UAu2 in P6/mmm, No. 191 | BEEF-vdW (remark: not the ground state) | net magnetization: 1.06 μB per atom
Mn2Fe3Pt2Ni3 in P4/mmm, No. 123 | hybrid DFT (HSE06) (remark: not the ground state) | net magnetization: 2.07 μB per atom
Ti2FeIr2PdZnGa in I212121, +1.2% uniaxial strain along [100] | DFT (r2SCAN) | net magnetization: 0.06 μB per atom
PuSb in P4/mmm | DFT (r2SCAN) | net magnetization: 2.87 μB per atom [experiment: PuSb (Fm-3m): saturation moment per atom = 0.335 μB (magnetization along the easy [100] axis)]
Mn2Pt3Pd3 in P1, No. 1, keeping the Mn2Pt3Ni3 lattice | DFT-PBEsol | net magnetization: 0.00 μB per atom
CoPt3 in C2/m, No. 12, 120° spiral spin structure | DFT-PBEsol | net magnetization: 0.00 μB per atom [experiment: Co0.25Pt0.75 (Pm-3m): saturation moment per atom = 0.61 μB]
CoNi3 in P4/nmm, No. 129 | DFT-PBEsol | net magnetization: 0.87 μB per atom [experiment: Co0.25Ni0.75 (alloy, Fm-3m): saturation moment per atom = 0.89 μB]
TiAg in Pm-3m, No. 221 | DFT (LDA) | net magnetization: 0.43 μB per atom
WNi7 in Fm-3m, No. 225 | OFR2 | net magnetization: 0.19 μB per atom
IrNi5 in P-62m, at 8 GPa | v2-sregTM | net magnetization: 0.68 μB per atom
Ti2Co in I4/mmm, No. 139, +2.4% axial strain in the [110] direction | DFT (LDA) | net magnetization: 0.00 μB per atom
Gd4SnPTe2 in Imma, No. 74, C2/m site ordering, fraction of unlike pairs = 46% | DFT-PBEsol | net magnetization: 3.48 μB per atom
FePt in Pm-3m | DFT (r2SCAN) (remark: not the ground state) | net magnetization: 1.81 μB per atom [experiment: FePt (P4/mmm): saturation moment per atom = 1.7 μB (magnetization)]
FeCuGe in Cmcm, No. 63, keeping the FeCuSi lattice | DFT-PBEsol | net magnetization: 0.00 μB per atom
CrPd5Te in P4/mmm, No. 123, under 4 GPa | DFT-PBEsol | net magnetization: 0.00 μB per atom
MnPtGe in P63/mmc, No. 194 | v2-sregTM | net magnetization: 1.17 μB per atom [experiment: MnPtGe (P-62c): saturation moment per atom = 1.1 μB (powder, 1.8 K, SQUID magnetometry)]
CsKMoOF5 in Imm2, -1% biaxial strain in the (010) plane | DFT (r2SCAN) | net magnetization: 0.11 μB per atom
Ti3CrSe8 in P-3m1, No. 164 | rev-vdW-DF2 | net magnetization: 0.22 μB per atom
Co3Zn2B2 in Cmmm, spins ferromagnetic | HISS (remark: doubtful: the cell isn't fully relaxed) | net magnetization: 0.54 μB per atom
Mn2Co3Si in P63/mmc, No. 194, keeping the Ti2Co3Si lattice | DFT (r2SCAN) | net magnetization: 2.03 μB per atom
Cu2As2O7 in C2/m, No. 12, -1.6% axial strain in the [001] direction | DFT (r2SCAN) | net magnetization: 0.18 μB per atom
Na2OsCl6 in R-3, -1% biaxial strain in the (0001) plane | rVV10 | net magnetization: 0.22 μB per atom
LiCrS2 in C2/m, No. 12, under 1.5 GPa | PBEsol+U | net magnetization: 0.00 μB per atom
Cu2CoI4 in Fmm2, No. 42, (001) in-plane biaxial strain of +2.25%, no out-of-plane cell relaxation | DFT-PBEsol | net magnetization: 0.00 μB per atom